{"formula": "α-Mg", "xc": "GGA-PBEsol", "density of states within about 0.2 eV of the Fermi energy [states/eV per atom]": 0.405, "mean Fermi velocity ⟨v_F⟩ [10⁵ m/s]": 9.210, "modulus of rigidity (Hill average) [GPa]": 19.53, "Hill-averaged Young's modulus [GPa]": 50.06, "C11 [GPa]": 62.44, "C12 [GPa]": 27.35, "experiment": "shear modulus = 17 GPa (hcp), Young's modulus = 44.8 GPa (298 K), C11 = 60 GPa (hcp, single crystal), C12 = 26.12 GPa (hexagonal, single crystal, 298 K)"}
{"formula": "hexagonal La2O2S", "case": "+1.6% isotropic strain within the (0001) plane", "xc": "r2SCAN meta-GGA", "mean atomic volume [Å3/atom]": 20.2, "experiment": "unstrained La2O2S (P-3m1): volume = 19.70 Å³/atom (diffraction)"}
{"formula": "β-ClCs", "xc": "GGA-PBE", "bulk modulus K [GPa]": 12, "experiment": "ClCs (ClCs type, Pm-3m): bulk modulus = 18.09 GPa (single crystal, 298 K, adiabatic, ultrasonic pulse)"}
{"formula": "tetragonal Co2RhTa", "sg": "P4/mmm, no. 123", "xc": "GGA-PBE", "density of states within about 0.2 eV of the Fermi energy [states/eV per atom]": 0.829, "mean Fermi velocity ⟨v_F⟩ [10⁵ m/s]": 3.091}